crystal	space group	case	theory	remark	result	measured
WMoS6	P4mm	-	vdW-DF-cx	doubtful: it relaxed to a cell whose proportions differ from the given one's by over 8%	volume 28.5 Å³ per atom	-
anatase (TiO2)	-	-	GFN1-xTB (tight binding)	-	volume 10.2 Å³ per atom	volume = 11.17 Å³/atom (diffraction)
Si2VMo2N5	R3m	+1.5% uniaxial strain along [0001]	r2SCAN	-	density of states within about 0.2 eV of the Fermi level 0.381 states/eV per atom	-
hexagonal NbMo2ReS8	#187	under biaxial strain of -1.5% in the (0001) plane	PBE+D3(BJ)	-	density of states within about 0.4 eV of the Fermi level 0.399 states/eV per atom; spin polarisation near the Fermi level 10.39 %; largest spin moment on one atom 0.392 μB; energy relative to the unstrained cell 5.954 meV/atom; mean in-plane stress, positive in tension -3.290 GPa	-
orthorhombic Ba2HoVTe5	#36	-	PBE	-	lattice constant a 4.597 Å; lattice constant b 19.96 Å; lattice constant c 14.15 Å	-
trigonal ReNb3S4Se4	#156	-	PBE+D3(BJ)	-	density of states within about 0.4 eV of the Fermi level 0.696 states/eV per atom	-
cubic Ge7C	#215	lattice parameters set to Si7C values	LDA	-	density of states within about 0.2 eV of the Fermi level 0.066 states/eV per atom	-
monoclinic ordered AlP0.5As0.5	#6	-	PET-OMat-S+D3(BJ) (machine-learned potential)	-	shear modulus (Hill average) 42.65 GPa; Young's modulus (Hill average) 108.8 GPa; Poisson's ratio (Hill average) 0.275; Vickers hardness (empirical estimate) 6.439 GPa; longitudinal speed of sound in a polycrystal 6.670 km/s; transverse speed of sound in a polycrystal 3.713 km/s	-